Q: What does PET-OMat-S (machine-learned potential) give for tetragonal chromium(III) nitride in No. 139 (biaxial ε∥ = +1%, (110) plane)?
A: The cell volume per atom is 9.0 Å³/atom.
As measured, unstrained CrN (Fm-3m) has a volume of 8.92 Å³/atom (diffraction).